ordered WSe₀.₂₅S₁.₇₅ in Cm, biaxial ε∥ = -3.6%, (100) plane; PBE+D3(BJ); mh* (harmonic average over directions): 0.862 m_e; E_strain: 46.17 meV per atom; mean biaxial stress (tension positive): -12.15 GPa
zinc-blende GaP in F-43m; HSEsol; theoretical Eg (direct): 2.457 eV; vs measured: smallest direct gap = 2.9 eV (0 K)
HfWTi₂O₈ in C222, (001) in-plane biaxial strain of +3%, no out-of-plane cell relaxation; revPBE; density of electronic states g(E) within roughly 0.4 eV on either side of the Fermi level: 0.448 states/eV per atom; electron spin polarization in an energy window around EF: 75.18 %; maximum atom-resolved spin moment: 0.714 Bohr magnetons
Ti2TaNbN4 in R3m, -0.8% biaxial strain in the (0001) plane; r²SCAN; εzz (z normal to the (0001) plane): 0.865 %
ReSSe, sheet; GGA-PBEsol (remark: without LO-TO splitting); highest-frequency Γ mode without LO–TO splitting: 399 cm-1
ordered AlAs₀.₅Sb₀.₅ in R3m, -4.5% uniaxial strain parallel to [0001]; GGA-PBE; volume: 26.2 Å³/atom
ordered Hf₀.₅Zr₀.₅Si in Cmmm; GGA-PBE; E_f: -0.51 eV/atom
WSSe in P-6m2; PBE+rVV10L; theoretical Eg (direct): 1.016 eV; vs measured: WSSe (alloy, P63/mmc): optical gap = 1.77 eV (1 layer, micro-photoluminescence peak)
scheelite LaNbO₄, (001) in-plane biaxial strain of +1.5%, no out-of-plane cell relaxation; GGA-PBE; theoretical Eg (direct): 4.169 eV; vs measured: unstrained LaNbO4 (monoclinic fergusonite, C2/c): band gap = 4.35 eV (powder, UV-vis diffuse reflectance)
GePbCSn in P3m1, biaxial ε∥ = +3%, (0001) plane; GGA-PBEsol; εzz (z normal to the (0001) plane): -1.401 %
Al₄HfZrC₅ in R3m; GGA-PBE; density of electronic states g(E) within roughly 0.4 eV on either side of the Fermi level: 0.152 states/eV per atom
TiZr₂TaSi₄ in Pmm2, +2.4% uniaxial strain parallel to [010]; PET-OMAD-S (machine-learned potential); E_strain: 4.335 meV per atom; axial stress under uniaxial loading (tensile positive): 3.535 GPa